DFT results

In5As3Se3 [Pmm2, orthorhombic] / a fit to the RPA's screening (on r2SCAN's bands) / range-separation parameter: 1.14 Å⁻¹
titanium tin oxide (Ti7Sn3O20) [Cmmm, orthorhombic] / hybrid DFT (HSE06) / calculated energy band gap: 3.30 eV
Nb4V2Si5 [Ibam] / DFT (r2SCAN) / bulk modulus B: 204 GPa
B2 ScRu [Pm-3m] / DFT (r2SCAN) / resistivity ρ at 300 K: 6.6 μΩ cm
strontium scandate [Fd-3m, cubic] / DFT (r2SCAN) / r2SCAN electronic dielectric constant: 3.83
monticellite (calcium magnesium orthosilicate) / r2SCAN, at 300 K with vibrations / r2SCAN volume at room temperature including vibrational effects: 12.31 Å^3/atom; vs measured: volume = 12.24 Å³/atom (diffraction)
palladium zinc phosphide (Pd5Zn2P) [Pmc21, orthorhombic], nonmagnetic calculation / DFT (r2SCAN) / crystal density: 10.03 g/cm³ / cohesion energy: 3.89 eV/atom / electronic density of states at the Fermi level N(EF): 0.31 per eV per atom
Sr2CN2F2 (0001) surface [P-3m1, trigonal] / DFT (r2SCAN) / surface formation energy: 0.44 J/m2
ordered Zr0.75Ti0.25Zn [P4/mmm, tetragonal] / DFT (r2SCAN) / shear modulus: 53 GPa / Young's modulus of elasticity: 138 GPa
scandium hafnium nitride (ScHf2N3) [P-3m1, trigonal] / r2SCAN, at 300 K with vibrations / r2SCAN volume at room temperature including vibrational effects: 11.61 Å^3/atom
magnesium aluminum germanide (MgAl2Ge2) [P-3m1, trigonal] / DFT (r2SCAN) / width of the energy window where the principal components of Re ε differ in sign: 0.00 eV / C*ab: 7 / lightness index L*: 78 / a*: -3 / CIELAB yellow-blue coordinate b*: -6 / smallest principal value of ħω_p: 1.45 eV
orthorhombic strontium zirconium oxide [Pnma, orthorhombic] / r2SCANh / calculated direct band gap: 5.18 eV / crystal density: 5.46 g/cm³ / decomposition energy ΔEd (compound minus competing phases): -39 meV per atom; vs measured: density = 5.45 g/cm³